Calculations on the (001) surface of Pd3AgZn (C2/m) (21.1 Å film) with HSE06 yield an E$_{vac}$ − E$_{F}$ of 4.3 eV. With SG4, we obtain for a 2D sheet of platinum ditelluride (PtTe$_{2}$) (P6$_{3}$mc) (3 layers) (remark: doubtful) an E$_{vac}$ − E$_{F}$ of 4.2 eV. In experiments on PtTe2 (1T, P-3m1), the work function is 4.65 eV (single crystal, (001) face, ultraviolet photoelectron spectroscopy). With r2SCAN, we obtain for a VRuRhZn(110) slab (F$\bar{4}$3m) (8.4 Å film) an E$_{vac}$ − E$_{F}$ of 4.7 eV. With PBEsol, we obtain for a (001) thin film of AuBiTe (about 10 Å thick (on the ordered crystal's own axes)) an E$_{vac}$ − E$_{F}$ of 4.3 eV. With r2SCAN, we obtain for a LaIrSb(10$\bar{1}$0) slab (P$\bar{6}$2m) (19.4 Å film) an E$_{vac}$ − E$_{F}$ of 2.8 eV. With HSE06, we obtain for As$_\text{Te}$ (site 2 of 6) in a sheet of Bi$_{5}$SbS$_{3}$Te$_{6}$ (1 in 12) (remark: doubtful) an E$_{vac}$ − E$_{F}$ of 5.4 eV. With HSE06, we obtain for a Pt$_{3}$Cu(10$\bar{1}$0) slab (R$\bar{3}$m) (3.9 Å film) an E$_{vac}$ − E$_{F}$ of 5.6 eV. With r²SCAN+SOC, we obtain for a ScPtAg(001) slab (P4/nmm) (8.7 Å film) an E$_{vac}$ − E$_{F}$ of 4.6 eV. Calculations on a sheet of Hf2TiTe6 (R-3) (1 layer) with rMS-RPBEl (remark: doubtful) yield an E$_{vac}$ − E$_{F}$ of 4.7 eV. With HISS, we obtain for a Zr$_{6}$PdTe$_{2}$(10$\bar{1}$0) slab (P$\bar{6}$2m) (13.3 Å film) an E$_{vac}$ − E$_{F}$ of 3.8 eV. With rSCAN, we obtain for the (0001) surface plane of tellurium (Te) (P3$_{1}$21) (7.9 Å film) (remark: doubtful) an E$_{vac}$ − E$_{F}$ of 4.8 eV. Measurements on Te (P3121) find a work function of 4.95 eV. Calculations on the (11-20) surface of MgScCu2Ga2 (P-3m1) (10.6 Å film) with HSE06 yield an E$_{vac}$ − E$_{F}$ of 4.2 eV.